Simulation summary

Crystal, Symmetry, System, measured, Method, Remark, Result
Rb2Al2As2O7, Imm2, "N substituting for O (3-fold site), 7.14% N", -, r²SCAN, -, lattice constant a 5.451 Å; unit cell dimension b 9.656 Å; lattice constant c 8.963 Å; average distance from the dopant site to its 2 nearest neighbors 1.839 Å; per-atom volume change ΔV/V_0 1.211 %
In2AlP2Sb(100) surface, Imm2, 4.2 Å film, -, PBEsol+D3(BJ), doubtful: it includes the strain energy of another functional's geometry, surface energy per unit area 0.78 J/m2
ordered Hf0.5Ti0.5O2, Pnc2, -, Hf0.5Ti0.5O2 (Pbcn): density = 7.21 g/cm³, PBE, -, mass density 6.980 g/cm³; mean nearest-neighbour distance 1.924 Å; lattice constant a 5.064 Å; unit cell dimension b 4.772 Å; lattice constant c 5.718 Å; average bond length from Hf to its 6 closest atoms 2.090 Å
zinc-blende gallium mononitride(110) surface, F-43m, 7.9 Å film, -, PBE, doubtful: it includes the strain energy of another functional's geometry, surface energy per unit area 1.83 J/m2
tantalum tetratelluride(110) surface, P4/mcc, 9.2 Å film, -, PBEsol, -, workfunction 4.09 eV
beta-gallia, C2/m, -, "formation enthalpy = -260.3 kcal/mol (β, 298 K)", r²SCAN, -, formation energy per atom -2.09 eV atom⁻¹
SiGe, Pmma, "(100) surface, 5.9 Å film, hydrogen-capped", -, vdW-DF-cx, -, electron affinity 3.13 eV
ZrPtSb2Br2, Pm, -, -, PBE, -, electronic density of states near the Fermi level (within about 0.2 eV) 0.419 states/eV per atom
MoSi3C4, P3m1, -, -, r²SCAN, "doubtful: the average over energy may be far from the value at the Fermi level itself, and can even change the other way", electronic density of states near the Fermi level (within about 0.4 eV) 0.279 states/eV per atom
indium oxide bromide, Pmmn, -, -, LDA, -, calculated bandgap 1.86 eV
ordered Sn0.75Si0.25C, P-43m, -, -, PBEsol, -, CBM effective mass 0.55 m0
LiMnAs, P4/nmm, -, "LiMnAs (tetragonal, antiferromagnetic, P4/nmm): ordered moment = 3.72 μB (for Mn, 1.6 K, neutron powder diffraction)", revPBE, not the ground state, electronic density of states near the Fermi level (within about 0.4 eV) 0.611 states/eV per atom; spin polarisation in the vicinity of the Fermi level -25.72 %; max. atomic spin moment m_s 1.734 Bohr magnetons